First-principles data

Crystal & Symmetry & Case & lab value & Functional & Remark & Result \\
\hline
AlInN2 & R-3m & - & - & WC & - & volume 10.7 Å³ per atom \\
MoNbTi2N4 & Cmmm, No. 65 & - & - & PET-MAD-S 1.6 (machine-learned potential) & - & volume 10.0 Å³ per atom \\
maldonite (BiAu2) & - & - & - & TPSS & - & near-Fermi-level density of states (DOS, window half-width ≈ 0.2 eV) 0.228 states/eV per atom \\
ordered Hf0.5Zr0.5C & P4/mmm, No. 123 & - & - & PET-OMAD-S (machine-learned potential) & - & modulus of rigidity (Hill average) 147.3 GPa; Young's modulus (Voigt–Reuss–Hill average) 362.6 GPa; highest zone-center phonon frequency of the computed cell 547.7 cm-1; enthalpy of mixing ΔH_mix from the Fm-3m end members ZrC and HfC 4.367 meV atom⁻¹; VRH Poisson's ratio 0.231; polycrystalline P-wave velocity 6.565 km/s \\
NbGa3 & I4/mmm & -1.5% biaxial strain in the (001) plane & unstrained NbGa3 (I4/mmm): volume 15.65 Å³/atom (293 K, diffraction) & LDA & - & volume 14.7 Å³ per atom \\
6H-SiC & P63mc, No. 186 & P63mc before relaxation & volume 10.36 Å³/atom (6-layer polytype, diffraction) & r²SCAN & - & volume 10.3 Å³ per atom \\
rocksalt KBr & Fm-3m, No. 225 & under 3 GPa pressure & KBr (Fm-3m) at ambient pressure: shear modulus 7.85 GPa, Young's modulus 27 GPa, C11 34.6 GPa (adiabatic), C12 5.8 GPa (adiabatic); KBr (cubic, Fm-3m) at ambient pressure: C44 5.07 GPa (single crystal, 298 K) & PBEsol & - & modulus of rigidity (Hill average) 10.17 GPa; Young's modulus (Voigt–Reuss–Hill average) 27.35 GPa; single-crystal elastic constant C11 72.15 GPa; single-crystal elastic constant C12 7.91 GPa; single-crystal elastic constant C44 3.48 GPa \\
MoTiGe & P3m1, No. 156 & - & - & PET-OMat-S (machine-learned potential) & - & volume 16.8 Å³ per atom \\
fcc Al & - & (001) biaxial strain, ε = -1.5% & - & PBEsol & doubtful: the k-mesh, or the interpolation on it, may be too coarse & elastic strain energy 4.551 meV atom⁻¹; avg. in-plane stress (+ = tension) -2.163 GPa \\
AlTiC2 & R-3m & - & - & PBEsol & - & direction-averaged ρλ 8.465 10⁻¹⁶ Ω m²; ρ0λ within the basal plane 7.239 10⁻¹⁶ Ω m²; out-of-plane (c-axis) ρλ product 12.80 10⁻¹⁶ Ω m²; VRH Poisson's ratio 0.309; polycrystalline P-wave velocity 9.273 km/s; transverse elastic wave velocity in the polycrystal 4.876 km/s \\
Au & Fm-3m & at 3 GPa & Au (Fm-3m) at ambient pressure: volume 16.88 Å³/atom (293 K, diffraction) & EAM (force field) & - & volume 16.7 Å³ per atom \\
NbFeSb & F-43m & - & - & LDA & - & volume 16.7 Å³ per atom \\
HgS & P63/mmc, No. 194 & - & HgS (hexagonal, P3121): band gap 2.0 eV (300 K) & PBEsol & - & calculated E_gap 0.00 eV \\
diamond-cubic Ge & Fd-3m & - & - & WC & doubtful: it includes the strain energy of another functional's geometry & energy with respect to the hexagonal diamond structure -17.13 meV atom⁻¹ \\
ordered Sc0.5Ga0.5N & P3m1, No. 156 & - & - & RPBE & - & formation energy -0.84 eV per atom \\
LaLiSi3 & I4mm & on the lattice of LaRhSi3 & - & r²SCAN & - & near-Fermi-level density of states (DOS, window half-width ≈ 0.2 eV) 0.349 states/eV per atom; Drude ħω_p (rms average over x, y and z) 5.729 eV; bare in-plane plasma frequency ωp,ab 6.826 eV; ωp ∥ c 2.298 eV; direction-averaged ρλ 13.00 10⁻¹⁶ Ω m²; ρ0λ within the basal plane 9.356 10⁻¹⁶ Ω m² \\
GaScPAs & R3m, No. 160 & - & - & PBEsol & - & me* 0.54 mₑ \\
ZnTe & F-43m, No. 216 & (001) biaxial strain, ε = -0.5% & unstrained ZnTe (F-43m): volume 28.08 Å³/atom (diffraction) & PBEsol & - & volume 27.8 Å³ per atom \\
ordered In0.5Ga0.5P & R-3m, No. 166 & - & - & MACE-MPA-0 (machine-learned potential) & - & volume 18.8 Å³ per atom \\
LiBaF3 & Pm-3m & at 8 GPa & - & PBEsol & - & softest optical mode frequency at q = 0 (negative if unstable) 171.9 cm-1; lattice thermal conductivity at room temperature, averaged over x, y and z 5.288 W m-1 K-1; mean phonon thermal conductivity κph at room temperature, excluding phonon-isotope scattering 5.310 W m-1 K-1 \\
NbTiN & P3m1, No. 156 & - & - & PBE & - & near-Fermi-level density of states (DOS, window half-width ≈ 0.2 eV) 0.307 states/eV per atom; mean carrier speed at the Fermi energy 2.885 10⁵ m/s \\
3R-CuLaO2 & - & - & - & WC & - & calculated smallest direct gap 2.431 eV \\
Al3Co & P4/mmm, No. 123 & - & - & EAM (force field) & without LO-TO splitting & maximum zone-center phonon frequency (no LO-TO splitting) 301 cm-1 \\
CdLiP & F-43m, No. 216 & lattice fixed to that of LiZnP & unstrained CdLiP (half-Heusler, F-43m): band gap 1.3 eV & B3LYP & - & calculated smallest direct gap 2.567 eV \\
NiSi2 & Fm-3m & - & volume 13.17 Å³/atom (diffraction) & PBE & - & volume 13.4 Å³ per atom \\
rock-salt LaTe & Fm-3m & -4.5% biaxial strain in the (111) plane, other dimensions held & unstrained LaTe (NaCl type, Fm-3m): resistivity 50 μΩ cm & PBEsol & - & electron-phonon resistivity at 300 K 16.1 micro-ohm cm \\
InNaSe2 & R-3m, No. 166 & ε_biax = -3.6% in the (0001) plane, all other strains zero & - & r2SCAN+D3(BJ) & - & calculated smallest direct gap 1.784 eV \\
K2Te & Fm-3m, No. 225 & - & volume 46.50 Å³/atom (diffraction) & r²SCAN & - & volume 45.7 Å³ per atom \\
cubic Laves phase W2Hf & - & uniaxial strain ε = +0.5% along [111] & - & PBE & - & near-Fermi-level density of states (DOS, window half-width ≈ 0.2 eV) 0.436 states/eV per atom; elastic strain energy 0.376 meV atom⁻¹; uniaxial normal stress (compression negative) 1.342 GPa \\
Li2CN2 & I4/mmm, No. 139 & under uniaxial strain of +2% in the [001] direction, other dimensions fixed & - & r²SCAN & - & calculated E_gap 4.09 eV \\
ordered Si0.5Sn0.5 & P63mc, No. 186 & - & - & r²SCAN & - & calculated E_gap 0.44 eV \\
CoAsS & P213, No. 198 & - & - & PBEsol & - & formation energy -0.57 eV per atom \\